{"formula": "ScZr4Co2Ni3Sn5", "sg": "C2", "xc": "r²SCAN", "average energy of a set of vacancies [eV]": 2.60}
{"formula": "WSe", "sg": "P6₃/m, hexagonal", "xc": "r²SCAN", "theoretical bandgap [eV]": 0.00}
{"formula": "wolframite InTaO4", "sg": "P2/c", "case": "(010) surface", "xc": "r²SCAN", "E_surf [J/m²]": 0.97}
{"formula": "TiO2", "sg": "P21/c", "xc": "HSE06", "theoretical smallest direct gap [eV]": 3.92, "experimental value": "TiO2 (anatase, I41/amd): smallest direct gap 3.5 eV"}
{"formula": "Be3Si3B2N8", "sg": "Pc", "xc": "HSE06", "theoretical smallest direct gap [eV]": 6.62, "density [g/cm3]": 3.34, "E_compound − E_competing phases [meV/atom]": 102}
{"formula": "Hf12Re5Os4Ag5", "sg": "P4/mmm", "xc": "r²SCAN", "V/N [Å3/atom]": 17.7}
{"formula": "monoclinic ferric arsenate", "xc": "r²SCAN", "V/N [Å3/atom]": 12.5, "experimental value": "volume 12.36 Å³/atom (diffraction)"}
{"formula": "BaAl₃O(BO₃)₃", "sg": "P2₁3, cubic", "xc": "HSE06", "theoretical smallest direct gap [eV]": 6.25}